Calculated properties

1. MgCuP4O12 (space group C2/c, monoclinic): r²SCAN first-order pressure coefficient of the electronic gap 7.5 meV/GPa, computed volumetric deformation potential of the energy gap -0.50 eV, computed derivative of the smallest direct gap with respect to ln V -0.53 eV, slope of ln(magnetic moment) vs. ln(volume) 0.07, incompressibility K 66.6 GPa
2. Sn2BaF6 (space group C2/c, monoclinic): r²SCAN first-order pressure coefficient of the electronic gap -45.6 meV/GPa, computed volumetric deformation potential of the energy gap 1.13 eV, computed derivative of the smallest direct gap with respect to ln V 1.13 eV, incompressibility K 24.7 GPa
3. ZnHgMg2Se4 (space group I-42m, tetragonal): r²SCAN+rVV10 first-order pressure coefficient of the electronic gap 55.5 meV/GPa, computed volumetric deformation potential of the energy gap -3.05 eV, computed derivative of the smallest direct gap with respect to ln V -3.05 eV, incompressibility K 55.0 GPa
4. Li4P4O8N4H4·4H2O (space group P-1, triclinic): r²SCAN first-order pressure coefficient of the electronic gap 118 meV/GPa, computed volumetric deformation potential of the energy gap -4.12 eV, computed derivative of the smallest direct gap with respect to ln V -4.31 eV, incompressibility K 34.8 GPa
5. NaOH·H2O (space group Pbca, orthorhombic): r²SCAN+rVV10 first-order pressure coefficient of the electronic gap 125 meV/GPa, computed volumetric deformation potential of the energy gap -3.54 eV, computed derivative of the smallest direct gap with respect to ln V -3.70 eV, incompressibility K 28.3 GPa
6. BiAgBa3O6 (space group R-3c, rhombohedral): r²SCAN first-order pressure coefficient of the electronic gap 22.4 meV/GPa, computed volumetric deformation potential of the energy gap -1.94 eV, computed derivative of the smallest direct gap with respect to ln V -2.44 eV, incompressibility K 86.7 GPa
7. RuCaF6 (space group R-3, rhombohedral): r²SCAN first-order pressure coefficient of the electronic gap 0.0 meV/GPa, computed volumetric deformation potential of the energy gap 0.00 eV, computed derivative of the smallest direct gap with respect to ln V 0.09 eV, slope of ln(magnetic moment) vs. ln(volume) 0.01, incompressibility K 10.1 GPa
8. Ho3CeS6 (space group P2_1/m, monoclinic): r²SCAN (remark: 4f levels left out; 4f moments left out) first-order pressure coefficient of the electronic gap -65.9 meV/GPa, computed volumetric deformation potential of the energy gap 5.05 eV, computed derivative of the smallest direct gap with respect to ln V 5.43 eV, slope of ln(magnetic moment) vs. ln(volume) 0.13, incompressibility K 76.6 GPa
9. PdYbF4 (space group I4/mcm, tetragonal): r²SCAN first-order pressure coefficient of the electronic gap 1.6 meV/GPa, computed volumetric deformation potential of the energy gap -0.17 eV, computed derivative of the smallest direct gap with respect to ln V -0.17 eV, incompressibility K 104 GPa
10. V2CuS4 (space group F-43m, cubic): r²SCAN first-order pressure coefficient of the electronic gap 3.6 meV/GPa, computed volumetric deformation potential of the energy gap -0.37 eV, slope of ln(magnetic moment) vs. ln(volume) 1.00, incompressibility K 102 GPa
11. BaMnWO6 (space group P312): r²SCAN+U first-order pressure coefficient of the electronic gap 18.2 meV/GPa, computed volumetric deformation potential of the energy gap -1.74 eV, computed derivative of the smallest direct gap with respect to ln V -1.96 eV, slope of ln(magnetic moment) vs. ln(volume) 0.32, incompressibility K 95.6 GPa
12. Ge5Te4Se (space group C2/m, monoclinic): r²SCAN+rVV10 first-order pressure coefficient of the electronic gap -76.0 meV/GPa, computed volumetric deformation potential of the energy gap 4.30 eV, computed derivative of the smallest direct gap with respect to ln V 4.30 eV, incompressibility K 56.6 GPa; vs measured: Ge5Te4Se (alloy, R3m): bulk modulus 45 GPa (synchrotron powder XRD in a diamond anvil cell)
13. C14H14N4O4 (space group P-1): r²SCAN+rVV10 first-order pressure coefficient of the electronic gap -42.5 meV/GPa, computed volumetric deformation potential of the energy gap 0.59 eV, computed derivative of the smallest direct gap with respect to ln V 0.50 eV, incompressibility K 13.8 GPa
14. InBaF5 (space group P2_1/c, monoclinic): r²SCAN first-order pressure coefficient of the electronic gap 9.9 meV/GPa, computed volumetric deformation potential of the energy gap -0.47 eV, computed derivative of the smallest direct gap with respect to ln V -0.56 eV, incompressibility K 46.9 GPa
15. C22H18Cl2N2Pd (space group P-1): r²SCAN+rVV10 first-order pressure coefficient of the electronic gap -38.3 meV/GPa, computed volumetric deformation potential of the energy gap 0.38 eV, computed derivative of the smallest direct gap with respect to ln V 0.35 eV, incompressibility K 9.8 GPa
16. MnCeBr6 (space group P-31m, trigonal): r²SCAN+U+rVV10 first-order pressure coefficient of the electronic gap -27.6 meV/GPa, computed volumetric deformation potential of the energy gap 0.32 eV, computed derivative of the smallest direct gap with respect to ln V 0.26 eV, slope of ln(magnetic moment) vs. ln(volume) 0.00, incompressibility K 11.8 GPa
17. NaInCr2O8·2H2O (space group C2/m, monoclinic): r²SCAN first-order pressure coefficient of the electronic gap 0.3 meV/GPa, computed volumetric deformation potential of the energy gap -0.01 eV, computed derivative of the smallest direct gap with respect to ln V -0.01 eV, incompressibility K 40.1 GPa
18. MgCN2 (space group I-42d, tetragonal): r²SCAN first-order pressure coefficient of the electronic gap 79.6 meV/GPa, computed volumetric deformation potential of the energy gap -3.15 eV, computed derivative of the smallest direct gap with respect to ln V -2.83 eV, incompressibility K 39.6 GPa
19. PtZn2O4 (space group P4_322, tetragonal): r²SCAN first-order pressure coefficient of the electronic gap 15.5 meV/GPa, computed volumetric deformation potential of the energy gap -2.78 eV, computed derivative of the smallest direct gap with respect to ln V -2.78 eV, incompressibility K 179 GPa
20. Mn5Co2Sr9O21 (space group C2/c, monoclinic): r²SCAN+U first-order pressure coefficient of the electronic gap 6.3 meV/GPa, computed volumetric deformation potential of the energy gap -0.71 eV, computed derivative of the smallest direct gap with respect to ln V -0.66 eV, slope of ln(magnetic moment) vs. ln(volume) 0.24, incompressibility K 112 GPa
21. C18H14N4O6Zn (space group P-1): r²SCAN+rVV10 first-order pressure coefficient of the electronic gap -25.5 meV/GPa, computed volumetric deformation potential of the energy gap 0.42 eV, computed derivative of the smallest direct gap with respect to ln V 0.65 eV, incompressibility K 16.4 GPa
22. IrSnCa2O6 (space group P2_1/c, monoclinic): r²SCAN first-order pressure coefficient of the electronic gap -1.4 meV/GPa, computed volumetric deformation potential of the energy gap 0.24 eV, computed derivative of the smallest direct gap with respect to ln V 0.72 eV, slope of ln(magnetic moment) vs. ln(volume) 0.28, incompressibility K 176 GPa
23. Cu2CsI3 (space group Cmcm, orthorhombic): r²SCAN+rVV10 first-order pressure coefficient of the electronic gap 57.7 meV/GPa, computed volumetric deformation potential of the energy gap -1.00 eV, computed derivative of the smallest direct gap with respect to ln V -1.00 eV, incompressibility K 17.3 GPa
24. Ti6Ca2O11N2 (space group Cm, monoclinic): r²SCAN first-order pressure coefficient of the electronic gap -15.4 meV/GPa, computed volumetric deformation potential of the energy gap 1.93 eV, computed derivative of the smallest direct gap with respect to ln V 0.24 eV, incompressibility K 125 GPa
25. TaCu2AgS4 (space group P-42m, tetragonal): r²SCAN first-order pressure coefficient of the electronic gap -20.1 meV/GPa, computed volumetric deformation potential of the energy gap 0.70 eV, computed derivative of the smallest direct gap with respect to ln V 0.62 eV, incompressibility K 34.6 GPa
26. TcBa2LiH6 (space group P-3m1, trigonal): r²SCAN first-order pressure coefficient of the electronic gap 67.1 meV/GPa, computed volumetric deformation potential of the energy gap -2.63 eV, computed derivative of the smallest direct gap with respect to ln V -2.09 eV, incompressibility K 39.2 GPa
27. Sr2AgP2O8 (space group C2/m, monoclinic): r²SCAN first-order pressure coefficient of the electronic gap 4.9 meV/GPa, computed volumetric deformation potential of the energy gap -0.34 eV, computed derivative of the smallest direct gap with respect to ln V -0.56 eV, slope of ln(magnetic moment) vs. ln(volume) 0.11, incompressibility K 68.4 GPa
28. MoTeS (space group R3m, rhombohedral): r²SCAN+rVV10 first-order pressure coefficient of the electronic gap -69.4 meV/GPa, computed volumetric deformation potential of the energy gap 2.84 eV, computed derivative of the smallest direct gap with respect to ln V -1.17 eV, incompressibility K 40.9 GPa
29. Tl4SnTe3 (space group I4/mcm): r²SCAN+rVV10 first-order pressure coefficient of the electronic gap -61.3 meV/GPa, computed volumetric deformation potential of the energy gap 2.06 eV, computed derivative of the smallest direct gap with respect to ln V 2.06 eV, incompressibility K 33.6 GPa
30. SrNbSi2O7 (space group C2): r²SCAN first-order pressure coefficient of the electronic gap 2.8 meV/GPa, computed volumetric deformation potential of the energy gap -0.39 eV, computed derivative of the smallest direct gap with respect to ln V 0.44 eV, slope of ln(magnetic moment) vs. ln(volume) 0.07, incompressibility K 139 GPa
31. SrLiSbS3 (space group P2_1/c, monoclinic): r²SCAN first-order pressure coefficient of the electronic gap -51.1 meV/GPa, computed volumetric deformation potential of the energy gap 1.55 eV, computed derivative of the smallest direct gap with respect to ln V 1.62 eV, incompressibility K 30.4 GPa
32. C7H11CuI2N2 (space group C2/m, monoclinic): r²SCAN+rVV10 first-order pressure coefficient of the electronic gap -4.1 meV/GPa, computed volumetric deformation potential of the energy gap 0.05 eV, computed derivative of the smallest direct gap with respect to ln V 0.05 eV, incompressibility K 12.6 GPa